Computed values

Within DFT (LDA), CdHg3Se4 (P-43m) (-1% biaxial strain in the (001) plane) is found to have an energy difference ΔE with respect to the unstrained lattice of 0.663 meV per atom and a mean in-plane stress σ_∥ (positive = tensile) of -0.404 GPa.

Experimentally, unstrained YbS (Fm-3m) has a band gap of 1.3 eV. ytterbium(II) sulfide (#225) (on the lattice of YbSe) was studied in HSE06+SOC, where its theoretical E_gap equals 1.0 eV.

InAl7N8 (indium aluminum nitride) (#123) (+3% biaxial strain in the (001) plane, other dimensions held) was studied in DFT-PBEsol, where its theoretical E_gap equals 2.1 eV.

Ta2Nb3MoC6 (tantalum niobium molybdenum carbide) (#156) (-3% biaxial strain in the (11-20) plane, other dimensions held) was studied in DFT-PBEsol, where its average nearest-neighbour interatomic distance equals 2.141 angstrom, its shortest Ta–X distance (X in the first shell) equals 2.140 angstrom and its maximum first-shell bond length around tantalum equals 2.184 angstrom.